Simulation summary

According to DFT-PBE, In2Ga2AlSb5 (space group R3m) has an atomic volume of 32.6 Å^3/atom.

At the DFT-PBE level, cubic Y$_{4}$PSe$_{3}$ (space group Pm$\bar{3}$m) shows an atomic volume of 23.6 Å^3/atom.

At the RPBE level, cubic BaZrO$_{3}$ (ε_[111] = -1%, uniaxial) shows an atomic volume of 15.4 Å^3/atom. Experiment gives unstrained BaZrO3 (Pm-3m) a volume of 14.73 Å³/atom (diffraction).

According to DFT-PBE, ErFe9Ge2 (space group I41/amd) has an atomic volume of 13.3 Å^3/atom.

At the DFT-PBEsol level, orthorhombic Bi$_{2}$WO$_{6}$ (space group Aea2) (ε_[001] = -0.8%, uniaxial) shows an atomic volume of 13.6 Å^3/atom. In the lab, unstrained Bi2WO6 (Pca21) shows a volume of 13.53 Å³/atom (296 K, diffraction).

According to SevenNet-0 (machine-learned potential), Li2NbSe2 (space group P-4m2) (P-4m2 order with 33% unlike pairs) (remark: doubtful: it relaxed to a cell whose proportions differ from the given one's by over 8%) has an atomic volume of 21.1 Å^3/atom.

At the DFT-PBE level, rhombohedral SiGe (space group R$\bar{3}$m) (ε_[11$\bar{2}$0] = +1%, uniaxial) shows an atomic volume of 22.3 Å^3/atom.

According to SevenNet-0 (machine-learned potential), LaBrCl2 (space group Pm) (-1.5% uniaxial strain along [100]) has an atomic volume of 28.7 Å^3/atom.

According to DFT-PBEsol, tetragonal Pb$_{2}$HgH$_{6}$ (space group I4/mmm) has an atomic volume of 12.0 Å^3/atom.

According to DFT-PBE, tetragonal HfO$_{2}$ has an atomic volume of 11.3 Å^3/atom. Experiment gives HfO2 (P21/c) a volume of 11.53 Å³/atom (diffraction).

At the DFT (LDA) level, GeSiCSn (space group Cm) (-0.75% biaxial strain in the (100) plane) shows an atomic volume of 18.1 Å^3/atom.

At the AM05 level, cubic TlCl (space group Fm$\bar{3}$m) shows an atomic volume of 32.4 Å^3/atom. In the lab, TlCl (Pm-3m) shows a volume of 29.68 Å³/atom (diffraction).

According to DFT-PBEsol, NiO (space group R-3m) (+3% biaxial strain in the (11-20) plane) has an atomic volume of 9.0 Å^3/atom. As measured, unstrained NiO (Fm-3m) has a volume of 9.12 Å³/atom (diffraction).

According to PET-OMat-S (machine-learned potential), monoclinic Sn$_{3}$Ge$_{4}$Se$_{7}$ (space group C2/m) has an atomic volume of 25.0 Å^3/atom.

At the DFT-PBEsol level, rhombohedral Zn$_{2}$SeTe (space group R3m) (ε_[0001] = -1%, uniaxial) shows an atomic volume of 25.0 Å^3/atom.

At the PET-OMat-S (machine-learned potential) level, NaLaHf2O6 (space group Fm-3m) shows an atomic volume of 13.8 Å^3/atom.

At the rev-vdW-DF2 level, MoSn2S3Se3 (space group P3m1) shows an atomic volume of 22.6 Å^3/atom.

According to PBE+U, V7SnO12 (space group P1) has an atomic volume of 11.1 Å^3/atom.

According to PET-OMat-S (machine-learned potential), trigonal Ge$_{5}$Si$_{3}$ (space group P3m1) (ε_[0001] = -2.4%, uniaxial) has an atomic volume of 22.0 Å^3/atom.

According to DFT-PBEsol, NiPtAg2Au4 (space group P4/mmm) has an atomic volume of 15.9 Å^3/atom.

At the PET-MAD-S 1.6 (machine-learned potential) level, orthorhombic Nb$_{2}$W$_{3}$ (space group Fmmm) shows an atomic volume of 16.7 Å^3/atom.

According to DFT-PBE, tetragonal GeO$_{2}$ (space group I4$_{1}$/amd) has an atomic volume of 11.2 Å^3/atom. Measurements on GeO2 (P42/mnm) find a volume of 9.22 Å³/atom (diffraction).

According to DFT-PBEsol, TlGaSeTe (space group P4/mbm) has an atomic volume of 27.5 Å^3/atom.

At the GFN1-xTB (tight binding) level, trigonal NbMoSSe$_{3}$ (space group P3m1) shows an atomic volume of 18.2 Å^3/atom.